rock-salt SrS (space group Fm-3m) by GGA-PBE → volume 27.9 Å³ per atom; vs lab value: volume 27.14 Å³/atom (diffraction)
ordered In0.5Al0.5Sb (space group P3m1), uniaxial strain ∥ [11-20]: +1.5% by r²SCAN → volume 32.5 Å³ per atom
w-BN (space group P63mc) by PET-MAD-S 1.6 (machine-learned potential) → volume 5.9 Å³ per atom; vs lab value: BN (F-43m): volume 5.91 Å³/atom (diffraction)
Fe4PtNi3 (space group P4/mmm) by PET-OMat-S (machine-learned potential) → volume 11.9 Å³ per atom
Zn5Ge3O8 (space group Cm), at 1 GPa by rev-vdW-DF2 → volume 11.6 Å³ per atom
Ba2HfPbO6 (space group P4/mmm), (001) in-plane biaxial strain of -0.75% by PET-OMAD-S (machine-learned potential) → volume 14.9 Å³ per atom
ordered Ge0.5Si2.5N4 (space group I-4), (100) in-plane biaxial strain of +0.75% by GGA-PBE → volume 10.1 Å³ per atom
VSiC2 (space group P63mc), -0.75% uniaxial strain along [1-100] by GGA-PBEsol → volume 10.8 Å³ per atom